r2SCAN+D4 run on tetragonal SbCl₄F in I4̄ finished: cell volume per atom = 27.1 Å3/atom
rev-vdW-DF2 run on vacancy-ordered double perovskite cesium hexaiodoplatinate finished: cell volume per atom = 40.4 Å3/atom; vs experiment: volume 40.73 Å³/atom (diffraction)
r2SCAN+U run on K2V7O11 in C2 finished: cell volume per atom = 11.8 Å3/atom
r2SCAN+rVV10 run on CsAgSiCl6 in P-421m finished: cell volume per atom = 28.5 Å3/atom
r2SCAN run on Ta3MoB8 in Fmmm finished: cell volume per atom = 9.0 Å3/atom
PBE run on rhombohedral RbLiTeO₃ in R3 finished: cell volume per atom = 22.9 Å3/atom
PBE run on tetragonal CrTiTaO₆ in P4₂nm finished: cell volume per atom = 10.9 Å3/atom
r2SCAN run on orthorhombic Y₂ThS₄ in Cmmm finished: cell volume per atom = 24.6 Å3/atom
r2SCAN run on Ti7N3 in R3m finished: cell volume per atom = 12.9 Å3/atom
r2SCAN run on LiNbB4 in P6/mmm finished: cell volume per atom = 9.3 Å3/atom
r2SCAN+D4 run on quartz-type germanium oxide finished: cell volume per atom = 13.3 Å3/atom; vs experiment: volume 13.53 Å³/atom (diffraction)
r2SCAN run on tetragonal CeCo₂P₄ in I4/mmm finished: cell volume per atom = 16.1 Å3/atom
r2SCAN run on ScBeP in I41md finished: cell volume per atom = 13.8 Å3/atom
r2SCAN run on monoclinic FeCo₂Ir₅ in C2/m finished: cell volume per atom = 13.3 Å3/atom
r2SCAN+U run on Cs2CrF4 in Immm finished: cell volume per atom = 19.8 Å3/atom
r2SCAN run on tetragonal MnZnGa in P4/nmm finished: cell volume per atom = 15.5 Å3/atom
r2SCAN+rVV10 run on hexagonal Hf₅Ge₃B in P6₃/mcm finished: cell volume per atom = 17.1 Å3/atom
r2SCAN+rVV10 run on triclinic C₂₀Sb₃O₂F₅ in P1 finished: cell volume per atom = 13.3 Å3/atom
HSEsol run on tetragonal CaCu₄P₂ in P4₂/mnm finished: cell volume per atom = 14.0 Å3/atom
r2SCAN+D4 run on trigonal IrMo₂Te₄I₃ in P312 finished: cell volume per atom = 30.0 Å3/atom
r2SCAN+rVV10 run on tetragonal Na₂Mn₂OSe₂ in I4/mmm finished: cell volume per atom = 18.1 Å3/atom
r2SCAN+U run on tetragonal Mn₂FeO₄ in I4₁/amd finished: cell volume per atom = 11.0 Å3/atom
r2SCAN run on orthorhombic Cr₃Pt in Cmcm finished: cell volume per atom = 14.3 Å3/atom; vs experiment: Cr3Pt (Pm-3n): volume 13.08 Å³/atom (diffraction)
r2SCAN+rVV10 run on orthorhombic CrTiNb₂O₈ in Imm2 finished: cell volume per atom = 10.9 Å3/atom
r2SCAN run on K4Na2Ir2O7 in C2/m finished: cell volume per atom = 17.3 Å3/atom
r2SCAN+U run on orthorhombic CoGeF₈ in Imm2 finished: cell volume per atom = 11.5 Å3/atom
r2SCAN run on TcClF3 in P-4n2 finished: cell volume per atom = 19.2 Å3/atom
r2SCAN+U run on tetragonal Na₂CoF₆ in P4₂/mnm finished: cell volume per atom = 12.8 Å3/atom
r2SCAN+U run on Sr3Fe2O4F4 in Imm2 finished: cell volume per atom = 13.3 Å3/atom
r2SCAN run on tetragonal LiMn₂Ge in P4/nmm finished: cell volume per atom = 14.5 Å3/atom
r2SCAN run on fcc praseodymium in Fm3̄m finished: cell volume per atom = 36.6 Å3/atom; vs experiment: volume 34.37 Å³/atom (diffraction)
r2SCAN+rVV10 run on monoclinic ZnCr₂O₂Cl₄ in P2₁/c finished: cell volume per atom = 18.3 Å3/atom